formula & space group & system & functional & remark & result & measured \\
\hline
indium & I4/mmm & under an applied pressure of 2 GPa & PW91 & - & density of states within about 0.2 eV of the Fermi energy 0.454 states/eV per atom; mean Fermi speed 14.79 10⁵ m/s; Drude ħω_p (rms average over x, y and z) 10.45 eV; bare in-plane plasma frequency ω_p,ab 10.58 eV; intraband plasma energy for polarisation parallel to the c axis 10.17 eV; mean ρ_0 × λ over crystal directions 7.168 10⁻¹⁶ Ω m² & In (I4/mmm) at ambient pressure: plasma energy 10.9 eV (unrestricted Drude plus two-Lorentz fit) \\
Ru₃TaAl₂ & P4/mmm & - & DFT (r2SCAN) & - & density of states within about 0.2 eV of the Fermi energy 0.311 states/eV per atom; Hill-averaged shear modulus G_H 128.1 GPa; Hill-averaged Young's modulus 325.5 GPa; C11 442.0 GPa; C12 139.7 GPa; C13 137.8 GPa & - \\
ScTi₂N & P6₃/mmc & - & DFT (LDA) & - & density of states within about 0.2 eV of the Fermi energy 1.117 states/eV per atom & - \\
L12 PdCu3 & Pm-3m & - & DFT (r2SCAN) & - & density of states within about 0.2 eV of the Fermi energy 0.360 states/eV per atom; Drude ħω_p (rms average over x, y and z) 7.199 eV; mean ρ_0 × λ over crystal directions 8.026 10⁻¹⁶ Ω m² & - \\
AlP₂ & P6/mmm & - & DFT (r2SCAN) & - & density of states within about 0.2 eV of the Fermi energy 0.369 states/eV per atom; mean Fermi speed 12.65 10⁵ m/s; Drude ħω_p (rms average over x, y and z) 11.20 eV; bare in-plane plasma frequency ω_p,ab 12.37 eV; intraband plasma energy for polarisation parallel to the c axis 8.388 eV; mean ρ_0 × λ over crystal directions 5.633 10⁻¹⁶ Ω m² & - \\
alpha-titanium & - & under biaxial strain of -1.6% in the (0001) plane & DFT (r2SCAN) & - & density of states within about 0.2 eV of the Fermi energy 0.890 states/eV per atom; mean Fermi speed 3.110 10⁵ m/s; Drude ħω_p (rms average over x, y and z) 3.843 eV; bare in-plane plasma frequency ω_p,ab 3.722 eV; intraband plasma energy for polarisation parallel to the c axis 4.074 eV; mean ρ_0 × λ over crystal directions 12.35 10⁻¹⁶ Ω m² & unstrained Ti (P63/mmc): plasma energy 2.52 eV (Drude fit by eye to infrared optical constants) \\
NiMoRu₂ & P-6m2 & - & WC & - & density of states within about 0.2 eV of the Fermi energy 1.305 states/eV per atom; mean Fermi speed 3.113 10⁵ m/s & - \\
B2 YZn & - & - & DFT-PBEsol & - & density of states within about 0.2 eV of the Fermi energy 1.160 states/eV per atom; mean Fermi speed 2.868 10⁵ m/s; Drude ħω_p (rms average over x, y and z) 4.151 eV; mean ρ_0 × λ over crystal directions 10.17 10⁻¹⁶ Ω m² & - \\
NbHfC₂ & P-3m1 & - & DFT-PBE & - & density of states within about 0.2 eV of the Fermi energy 0.329 states/eV per atom; mean Fermi speed 5.324 10⁵ m/s & - \\
L11 PtCu & R-3m & at 1.5 GPa & DFT-PBEsol & - & density of states within about 0.2 eV of the Fermi energy 0.415 states/eV per atom; mean Fermi speed 7.530 10⁵ m/s & - \\
AlCu₂Pt & Fm-3m & at the lattice parameters of ZrCu₂Al & WC & - & density of states within about 0.2 eV of the Fermi energy 0.354 states/eV per atom; mean Fermi speed 9.669 10⁵ m/s & - \\
B2 RuZr & Pm-3m & under an applied pressure of 2 GPa & DFT (r2SCAN) & - & density of states within about 0.2 eV of the Fermi energy 0.257 states/eV per atom; mean Fermi speed 7.554 10⁵ m/s & - \\
MgCu2-type Pt₂Sr & - & - & DFT (r2SCAN) & - & density of states within about 0.2 eV of the Fermi energy 0.621 states/eV per atom & - \\
A15 W₃Si & - & - & DFT (r2SCAN) & - & density of states within about 0.2 eV of the Fermi energy 0.414 states/eV per atom & - \\
A15 CoV₃ & - & - & DFT-PBEsol & - & density of states within about 0.2 eV of the Fermi energy 0.798 states/eV per atom; Hill-averaged shear modulus G_H 118.4 GPa; Hill-averaged Young's modulus 303.5 GPa; C11 442.8 GPa; C12 125.8 GPa; C44 97.29 GPa & - \\
NbTi₂C₂N & I4mm & - & DFT (r2SCAN) & - & density of states within about 0.2 eV of the Fermi energy 0.341 states/eV per atom; Hill-averaged shear modulus G_H 208.0 GPa; Hill-averaged Young's modulus 502.8 GPa; C11 566.1 GPa; C12 172.8 GPa; C13 135.1 GPa & - \\
rock-salt cadmium oxide & - & under an applied pressure of 6 GPa & DFT-PBEsol & doubtful & density of states within about 0.2 eV of the Fermi energy 0.041 states/eV per atom & - \\
sodium auride & Fd-3m & at the lattice parameters of NaIn & AM05+SOC & - & density of states within about 0.2 eV of the Fermi energy 0.357 states/eV per atom; mean Fermi speed 6.160 10⁵ m/s & - \\
NiAs-type CuSn & - & uniaxial [0001] strain of +2% & DFT (r2SCAN) & - & density of states within about 0.2 eV of the Fermi energy 0.323 states/eV per atom; mean Fermi speed 11.82 10⁵ m/s; Drude ħω_p (rms average over x, y and z) 8.229 eV; bare in-plane plasma frequency ω_p,ab 8.540 eV; intraband plasma energy for polarisation parallel to the c axis 7.569 eV; mean ρ_0 × λ over crystal directions 9.177 10⁻¹⁶ Ω m² & - \\
Al₃Ir & P6₃/mmc & - & DFT (r2SCAN) & - & density of states within about 0.2 eV of the Fermi energy 0.205 states/eV per atom & - \\
IrCuAl2 & P4/mmm & - & LDA+SOC & - & density of states within about 0.2 eV of the Fermi energy 0.275 states/eV per atom & - \\
Pd₂CaSi₂ & I4/mmm & - & DFT (r2SCAN) & - & density of states within about 0.2 eV of the Fermi energy 0.491 states/eV per atom & - \\
fcc iridium & Fm-3m & uniaxial [001] strain of +3.6% & DFT (r2SCAN) & - & density of states within about 0.2 eV of the Fermi energy 0.909 states/eV per atom; mean Fermi speed 7.990 10⁵ m/s; Drude ħω_p (rms average over x, y and z) 10.56 eV; bare in-plane plasma frequency ω_p,ab 10.47 eV; intraband plasma energy for polarisation parallel to the c axis 10.74 eV; mean ρ_0 × λ over crystal directions 3.782 10⁻¹⁶ Ω m² & Ir (Fm-3m): product of resistivity and mean free path 3.8 10⁻¹⁶ Ω m² (film, 295 K, by Fuchs' model, Fuchs-Sondheimer fit of resistivity against thickness) \\
CuRuTa₂ & I4/mmm & - & BLYP & - & density of states within about 0.2 eV of the Fermi energy 0.777 states/eV per atom; mean Fermi speed 4.377 10⁵ m/s & - \\